With DFT (r2SCAN), we obtain for cubic perovskite CsCdF3 an average electron effective mass of 0.42 mₑ.

With PBEsol+D3(BJ), we obtain for β-NaN3 (pressure: 7.5 GPa) an average electron effective mass of 1.31 mₑ.

With DFT-PBEsol, we obtain for SrAlGeH (P3m1) (+2% biaxial (0001) strain at constant perpendicular cell length) an average electron effective mass of 0.22 mₑ.

With DFT (LDA), we obtain for rock-salt CaTe (Fm-3m) (pressure: 1.5 GPa) an average electron effective mass of 0.29 mₑ.

Calculations on SbPS4 (I-4) with DFT-PBEsol yield an average electron effective mass of 1.29 mₑ.

With GLLB-SC, we obtain for MgGeN2 (R-3m) (+3% biaxial (0001) strain at constant perpendicular cell length) an average electron effective mass of 0.21 mₑ.

Experiment gives CdF2 (Fm-3m) an electron mass of 0.4 m_e. Calculations on fluorite CdF2 (Fm-3m) with DFT-PBEsol yield an average electron effective mass of 0.37 mₑ.

With TPSS, we obtain for Ga2AlN3 (P3m1) an average electron effective mass of 0.19 mₑ.

With PBE+D4, we obtain for cubic BAs (F-43m) (+3% biaxial strain in the (001) plane, other dimensions held) an average electron effective mass of 0.31 mₑ.

When unstrained SiC (6H, P63mc) is measured, the electron mass is 0.61 m_e. Calculations on 6H-SiC (under uniaxial strain of +1.5% in the [0001] direction) with DFT-PBE (remark: doubtful) yield an average electron effective mass of 0.50 mₑ.

Calculations on InAlN2 (R3m) (+0.8% biaxial strain in the (0001) plane) with DFT-PBE yield an average electron effective mass of 0.13 mₑ.

With DFT-PBEsol, we obtain for YGaN2 (P3m1) (-3% biaxial (0001) strain at constant perpendicular cell length) an average electron effective mass of 0.17 mₑ.

With DFT-PBEsol, we obtain for BaFCl (P4/nmm) (using the SrFCl cell parameters) an average electron effective mass of 0.49 mₑ.

Calculations on ScAlN2 (P4/mmm) with mBJ yield an average electron effective mass of 0.37 mₑ.

In the lab, unstrained ZnTe (F-43m) shows an electron mass of 0.13 m_e. With DFT-PBEsol, we obtain for ZnTe (-1.5% biaxial (110) strain at constant perpendicular cell length) an average electron effective mass of 0.09 mₑ.

With GLLB-SC, we obtain for Sc2GaN3 (I4/mmm) an average electron effective mass of 0.37 mₑ.

With PBE+D3(BJ), we obtain for rock-salt BaS (Fm-3m) an average electron effective mass of 0.43 mₑ.

Calculations on GaAl2PSb2 (Cm) with DFT (r2SCAN) yield an average electron effective mass of 0.25 mₑ.

Calculations on Y2ScInN4 (R-3m) with DFT-PBEsol yield an average electron effective mass of 0.39 mₑ.

With DFT-PBE, we obtain for ScTaO4 (I-4m2) (on the lattice of YTaO4) (remark: doubtful) an average electron effective mass of 0.54 mₑ.

With PW91, we obtain for α-BeO (pressure: 3 GPa) an average electron effective mass of 0.61 mₑ.

Calculations on BaS3 (P-421m) with SCAN yield an average electron effective mass of 0.66 mₑ.

With SCAN, we obtain for NaInO2 (P63/mmc) an average electron effective mass of 0.27 mₑ.

Calculations on MgCN2 (R-3m) (+1.2% biaxial strain in the (0001) plane) with DFT-PBE yield an average electron effective mass of 0.92 mₑ.

Calculations on SrWS4 (I41/a) with r2SCAN+rVV10 yield an average electron effective mass of 0.94 mₑ.

Calculations on B3 BeS (under uniaxial strain of +2.4% in the [111] direction) with DFT (LDA) yield an average electron effective mass of 0.36 mₑ.

With PBE+D3, we obtain for AgAlTe2 (I-42d) an average electron effective mass of 0.12 mₑ.

With DFT (LDA), we obtain for CaMg2Sb2 (P-3m1) (biaxial ε∥ = -1%, (0001) plane) an average electron effective mass of 0.27 mₑ.

With DFT-PBEsol, we obtain for wurtzite BeSe an average electron effective mass of 0.39 mₑ.

With DFT-PBEsol, we obtain for ordered Ga0.75Al0.25Sb (P-43m) (remark: doubtful: the gap is so narrow that the bands may be inverted) an average electron effective mass of 0.02 mₑ.

With DFT-PBEsol, we obtain for B2AlAs3 (I-4m2) an average electron effective mass of 0.33 mₑ.

With PBE+D3(BJ), we obtain for CdZn2Se2Te (P3m1) an average electron effective mass of 0.08 mₑ.